Calculated properties

1. GaAl2As3 (Immm): DFT-PBEsol a 3.747 Å, cell parameter along the b axis 5.263 Å, cell length c 11.21 Å, mass density 5.233 g/cm³, average nearest-neighbor distance ⟨d_NN⟩ 2.622 Å, minimum nearest-neighbour distance 2.617 Å
2. RhGe, (100) film, about 9 Å thick, with Sb for the outermost Ge: DFT-PBEsol work function 4.51 eV
3. Al8SbAs5Bi2 (I-42m): PW91 (remark: doubtful: it includes the strain energy of another functional's geometry) alloy formation enthalpy from the P-4m2 parent compounds Al4Sb3Bi and Al4As3Bi 9.723 meV/atom
4. TbN (Fm-3m): PET-OMat-S (machine-learned potential) heat of formation -1.73 eV per atom [measured: formation enthalpy = -350 kJ/mol (powder, 298 K, oxide melt solution calorimetry)]
5. orthorhombic Ta2NiSe5 (Cmcm), two-dimensional crystal, 2 layers: rev-vdW-DF2 work function 5.08 eV
6. K4Ag2AsP (Amm2): PET-OMAD-S (machine-learned potential) heat of formation -0.35 eV per atom
7. rhombohedral KScO2 (R-3m), (11-20)-oriented surface, 4.8 Å film: DFT-PBEsol (remark: doubtful: it includes the strain energy of another functional's geometry) surface energy 1.33 J m-2
8. β-Ge3N4 (P63/m): DFT-PBE (remark: doubtful: it includes the strain energy of another functional's geometry) heat of formation -0.03 eV per atom [measured: Ge3N4 (phase not stated): formation enthalpy = -15.1 kcal/mol (298 K)]
9. monoclinic InB5N6 (Cm): MACE-MPA-0 (machine-learned potential) bulk modulus B 180 GPa
10. hexagonal DyLaRu6BC3 (P-6m2): MACE-MPA-0 (machine-learned potential) bulk modulus B 234 GPa
11. B2 IrGa, (110)-oriented surface, 8.7 Å film: DFT-r2SCAN (remark: doubtful: it includes the strain energy of another functional's geometry) surface energy 1.35 J m-2
12. tetragonal SrPdCdGa2 (P4/nmm): PET-OMat-S (machine-learned potential) lowest q = 0 optical phonon frequency ν_opt (minus sign if imaginary) 44.26 cm^-1
13. monoclinic TiSi2O6 (C2), nitrogen dopant on an oxygen site (site 3 of 3), 1 in 24: SevenNet-0+D3(BJ) (machine-learned potential) energy of substitution 4.97 eV
14. L12 FeNi3 (Pm-3m), (111)-oriented surface, 8.1 Å film: DFT-PBEsol surface energy 2.37 J m-2
15. trigonal WSeTe (P-3m1), two-dimensional crystal, 4 layers: DFT (LDA) theoretical electronic band gap 0.68 eV
16. orthorhombic Co2Pd (Immm), (001)-oriented surface, 7.9 Å film: DFT-PBEsol net magnetization 1.35 μB/atom